DFT results

When Sn4Si7C in P3m1 is calculated with PET-MAD-S 1.6 (machine-learned potential), the softest optical mode frequency at q = 0 (negative if unstable) is 38.09 cm⁻¹.

When the Cu-Ag compound Cu₃Ag in Pmm2, No. 25 is calculated with r2SCAN (remark: doubtful), the Fermi-surface average of v_F is 9.840 10⁵ m/s.

When the Ti-Ni-Zn-Al compound Ti₂Ni₄ZnAl in P3̄m1, No. 164 is calculated with SevenNet-0 (machine-learned potential), the softest optical mode frequency at q = 0 (negative if unstable) is 63.06 cm⁻¹.

We ran PBEsol on Ni5GeSi in P4/mmm and found that its volume is 11.4 Å³ per atom.

We ran SevenNet-l3i5 (machine-learned potential) on the Fe-Co-Ni compound Fe₄CoNi₁₅ in P4/mmm, No. 123 (-2% uniaxial strain along [110]) and found that its strain energy is 3.439 meV/atom and its uniaxial stress (+ tensile, − compressive) is -5.186 GPa.

We ran r2SCAN on tin titanium oxide (Sn₂TiO₄) in P4₂/mbc, No. 135 (-3% uniaxial strain along [110]) and found that its m_e* is 1.48 mₑ.

We ran PBEsol on the Co-Pt-Ni compound Co₆PtNi in C2/m, No. 12 and found that its volume is 11.1 Å³ per atom.

We ran Stillinger-Weber (force field) on Hg₂Zn₃Se₄Te in Imm2, No. 44 and found that its volume is 25.8 Å³ per atom.

We ran PBEsol on a 2D form of tin zinc selenide (SnZnSe₂) (+1.2% biaxial strain in its plane) (remark: doubtful) and found that its valence band maximum below the vacuum level is 5.39 eV.

When LaScAl2O6 in Imm2 (-1.6% biaxial strain in the (001) plane) is calculated with r2SCAN, the m_e* is 1.66 mₑ.

When the Fe-Pd-Mn compound Fe₂PdMn₆ in C2/m, No. 12 is calculated with SevenNet-0 (machine-learned potential) (remark: not the ground state), the E_f is 0.08 eV per atom.

We ran PBEsol on TaMnAl2 in P4/mmm and found that its second-order elastic constant C13 is 120.9 GPa, its second-order elastic constant C33 is 168.1 GPa, its second-order elastic constant C44 is 130.0 GPa, its largest local spin magnetic moment μ_spin is 2.090 μB, its Hill-averaged Poisson ratio is 0.279 and its longitudinal sound velocity v_l (polycrystalline) is 5.599 km/s.

We ran r2SCAN on indium gallium aluminum phosphide (In₃Ga₄AlP₈) in Pm, No. 6 (+2.25% shear strain between [100] and [010]) and found that its computed direct band gap is 1.409 eV.

When Sc₄CAs₂ in I4/mmm, No. 139 (on the lattice of Sc4CSb2) is calculated with r2SCAN, the B_0 is 47 GPa.

When lanthanum indium aluminum germanide (La₆In₂AlGe) in F222, No. 22 is calculated with HSE12, the computed E_gap is 0.00 eV.

We ran PET-OMat-S (machine-learned potential) on uranium silver silicide (UAg₂Si₂) in I4/mmm, No. 139 and found that its softest optical mode frequency at q = 0 (negative if unstable) is 93.41 cm⁻¹.

We ran mBJ on calcium palladium oxide (CaPdO₃) in P6₃/mmc, No. 194 (at 12 GPa) and found that its computed E_gap is 2.58 eV.

We ran r2SCAN on barium gallium aluminum germanide (Ba₂Ga₃Al₄Ge) in P4̄m2, No. 115 (+3% biaxial strain in the (001) plane) and found that its lattice parameter a is 4.735 Å, its unit cell dimension c is 10.56 Å, its crystal density is 4.657 g/cm^3, its average nearest-neighbor distance is 2.840 Å, its minimum first-shell coordination distance d_min of Ga is 2.629 Å and its largest Ga–ligand distance in the first coordination shell is 2.732 Å.

We ran PBEsol on K₂Mn₂STeSe in Cm, No. 8 (remark: doubtful: the gap is so narrow that the bands may be inverted) and found that its m_e* is 4.05 mₑ.

We ran vdW-DF on SrPdZnAsSb in P4/nmm, No. 129 and found that its density of states within about 0.2 eV of the Fermi energy is 0.510 states/eV per atom.

We ran r2SCAN on the Pt-Ni-Al compound PtNi₄Al₅ in P4/m, No. 83 and found that its computed E_gap is 0.00 eV.

When C₄H₄Cl₂HgN₂O in P2₁/c, No. 14 (at 6 GPa) is calculated with DSH+SOC, the computed direct band gap is 5.338 eV.

When Zr2TiMoN4 in P2/m (+3% biaxial strain in the (100) plane, other dimensions held) is calculated with PET-MAD-S 1.6 (machine-learned potential), the strain energy is 30.98 meV/atom and the direction-averaged in-plane stress σ_ip (positive for tension) is 14.37 GPa.

We ran rVV10 on CSe₂ in P4₂/mnm, No. 136 (remark: doubtful) and found that its m_e* is 0.82 mₑ.

We ran r2SCAN on Co2CuAl4 in C2/m and found that its volume is 13.5 Å³ per atom.

When the Mg-Pd compound MgPd₂ in Pnma, No. 62 is calculated with HISS, the computed E_gap is 0.00 eV.

We ran HSE06 on lanthanum titanium oxide (La₄Ti₃O₁₂) in R3̄, No. 148 and found that its lattice parameter a is 5.545 Å, its unit cell dimension c is 26.16 Å, its crystal density is 6.373 g/cm^3 and its average nearest-neighbor distance is 2.012 Å. When it is measured, a = 5.561, c = 26.24 Å (diffraction).

We ran optB88-vdW on TiSeTe in P2₁/m, No. 11 (on the lattice of HfSeTe) and found that its density of states within about 0.2 eV of the Fermi energy is 0.447 states/eV per atom.

When potassium indium chloride (KInCl₃) in R3̄, No. 148 is calculated with N12, the ε(0) is 11.6.

When V₅S₄Se₆ in P3m1, No. 156 is calculated with rMS-RPBEl, the density of states within about 0.4 eV of the Fermi energy is 0.629 states/eV per atom.

We ran HSE06 on CuInSnTeSe3 in P1 and found that its volume is 28.6 Å³ per atom.

We ran M06-SX on barium magnesium zinc antimonide (Ba₃Mg₄Zn₂Sb₆) in P31m, No. 157 and found that its computed direct band gap is 1.296 eV.